Within evGW@r2SCAN, C8H6Se2 [No. 14] is found to have a calculated band gap Eg of 4.48 eV. Within r2SCAN-L, Sc4C3 [No. 220] (-0.8% (110) biaxial strain) is found to have a mean atomic volume of 13.2 A^3/atom. Within DFT (LDA), Zr4Co7Ge6 [No. 229] is found to have a near-Fermi-level density of states (DOS, window half-width ≈ 0.4 eV) of 0.570 states/eV per atom. half-Heusler YNiSb (-1.6% (001) biaxial strain) was studied in DFT (LDA) (remark: doubtful: the gap is so narrow that the bands may be inverted), where its harmonic average of the effective mass of holes over crystal directions equals 0.271 mₑ. Within SevenNet-0 (machine-learned potential), Nb4W2RuCu [R-3m] is found to have a formation energy of -0.03 eV/atom. ordered Ga2SiTe0.5Se0.5 [No. 82] was studied in DFT-PBEsol, where its calculated direct gap Eg,dir equals 0.660 eV. Within PET-OMat-S (machine-learned potential), Nb9Cu [No. 65] is found to have a bulk modulus K of 166 GPa. MgMn2Hg2Te5 [Cm] was studied in WC, where its net magnetic moment μ equals 1.00 μB per atom. Within DFT-r2SCAN, ordered W0.5Mo0.5O3 [No. 129] is found to have a mean atomic volume of 14.1 A^3/atom. rutile SnO2 [No. 136] was studied in DD-r2SCANH, where its calculated band gap Eg equals 3.86 eV. Experiment gives it a band gap of 3.5 eV (n-type electrode). Zn2SnSe4 [I-42m] was studied in MS1, where its mean atomic volume equals 26.1 A^3/atom. Within GFN1-xTB (tight binding), WSe2 [P-6m2] (at 2 GPa) (remark: doubtful) is found to have a harmonic average of the effective mass of holes over crystal directions of 1.553 mₑ. Experimentally, WSe2 (monolayer, P63/mmc) has a hole mass of 0.45 m_e (monolayer, temperature dependence of Shubnikov-de Haas oscillation amplitude). Within LAK, Ca4RhGa3 [No. 25] is found to have a near-Fermi-level density of states (DOS, window half-width ≈ 0.2 eV) of 0.533 states/eV per atom. Within PET-MAD-S 1.6 (machine-learned potential), AgZnGa2 [No. 63] (remark: without LO-TO splitting) is found to have a top zone-centre optical mode of 224 cm^-1. Within r2SCAN+rVV10, CSe2 [No. 205] is found to have a mean atomic volume of 29.3 A^3/atom. Within DFT-HSE06, MgBe3Se4 [No. 215] is found to have a calculated direct gap Eg,dir of 3.634 eV and a harmonic average of the effective mass of holes over crystal directions of 0.433 mₑ. Pd4AuCuSn2 [Pmmm] (-1.5% biaxial strain in the (001) plane) was studied in DFT-PBEsol, where its near-Fermi-level density of states (DOS, window half-width ≈ 0.2 eV) equals 0.559 states/eV per atom, its E_strained − E_unstrained equals 3.779 meV/atom and its average in-plane stress (tensile positive) equals -2.693 GPa. ordered Si0.5Ge0.4Sn0.1 [No. 44] (-2.4% uniaxial deformation along [001]) was studied in GFN1-xTB (tight binding), where its mean atomic volume equals 23.6 A^3/atom. ilmenite-type MgGeO3 [No. 148] (+1% [0001] uniaxial strain, lateral dimensions fixed) was studied in DFT-HSE06, where its calculated direct gap Eg,dir equals 6.079 eV, its harmonic average of the effective mass of holes over crystal directions equals 1.554 mₑ, its E_strained − E_unstrained equals 0.786 meV/atom and its axial stress under uniaxial loading (tensile positive) equals 3.106 GPa. Experiment gives unstrained MgGeO3 (Pbca) an optical gap of 5.68 eV (polycrystal, 295 K, diffuse reflectance). Lu3O [No. 193] (-0.8% (10-10) biaxial strain) was studied in DFT-r2SCAN, where its calculated band gap Eg equals 0.00 eV. TiPdGe [No. 187] was studied in OFR2 (remark: doubtful: it includes the strain energy of another functional's geometry), where its formation energy equals -0.64 eV/atom. Na3TeF [No. 221] ((001) biaxial strain, ε∥ = +1.5%, ε⊥ = 0) was studied in WC, where its harmonic average of the effective mass of holes over crystal directions equals 0.790 mₑ. HfFeCoSi [No. 93] was studied in DFT-PBEsol, where its near-Fermi-level density of states (DOS, window half-width ≈ 0.4 eV) equals 0.698 states/eV per atom, its near-EF spin polarization equals 12.55 % and its largest on-site spin moment equals 0.485 Bohr magnetons. Within DFT-HSE06, Cd4MnPd5 [No. 123] (ferromagnetic (001) sheets with alternating magnetization) is found to have a near-Fermi-level density of states (DOS, window half-width ≈ 0.4 eV) of 0.287 states/eV per atom and a largest on-site spin moment of 4.465 Bohr magnetons.